crystal	symmetry	case	method	remark	calculated Eg [eV]	measured
RhPt3	Pm-3m	-	HSE06	-	0.0	-
ordered Mg0.5Zn0.5Sn2O3	Cm	free-standing 2D crystal, 2-layer slab	MS0	-	1.6	-
TaPtS2Se2	Cm	-	HSE06+D3(BJ)	-	0.0	-
BaCaAsF	-	(101) film, about 8 Å thick (on the ordered crystal's own axes), with Zn for the outermost Ca	HSE06	-	1.7	-
(1 1 0)-oriented Mg3ZnAl surface	C2/m	16.7 Å slab	HSE06	-	0.0	-
NiAlCu3	Cm	-	HISS	-	0.0	-
ZrPd2Sb	P63/mmc	-	HSE03	-	0.0	-
(1 1 0)-oriented SrSn4 surface	Cmcm	18.3 Å slab	HSE06	-	0.0	bulk SrSn4 (Cmcm): band gap 0 eV (a metal, no gap)
ordered HfSe0.5Te1.5	P-3m1	-	optPBE-vdW	-	0.0	-
TiTa3Nb2Ge3	R3	-	PBEsol	-	0.0	-
(10-11)-oriented Ni2AgSn4 surface	R-3m	10.9 Å slab	r2SCAN	-	0.0	-
NbGe	-	(001) film, about 10 Å thick	PBEsol	-	0.0	-
Sc2Rh4Zn2B	I4/mmm	-	PBEsol+DMFT	-	0.0	-
Mn2Ga2Se5	P-3m1	free-standing 2D crystal, 2-layer slab	HSE06	not the ground state; doubtful	0.5	-
Cs3Ag2Cl3I2	I4/mmm	-	LAK	-	1.8	-
(1 1 0)-oriented NbAlC surface	P4/nmm	8.9 Å slab	HSE06	-	0.0	-
(0 1 0)-oriented Nb2Mo3Si10 surface	Fmmm	8.0 Å slab	HSE03	-	0.0	-
MnV4PtC2	Immm	-	HSE06	-	0.0	-
(1 1 0)-oriented GeSi2 surface	I41/amd	H-capped slab of thickness 12.4 Å	HSE06	-	1.7	-
V2Pt3S3Se7	Cm	free-standing 2D crystal, 2-layer slab	HSE06+D3(BJ)	-	0.9	-
(1 0 0)-oriented TiAl3N4 surface	I4/mmm	4.1 Å slab	HSE06	-	0.0	-
(1 0 0)-oriented Fr2TaOCl5 surface	I4mm	3.5 Å slab	HISS	-	4.9	-
(0 0 1)-oriented KTcO3 surface	P21/m	13.0 Å slab	r2SCAN	-	1.2	-
(0 0 1)-oriented cadmium hexafluorozirconate surface	Fm-3m	4.2 Å slab	HSEsol	-	6.6	-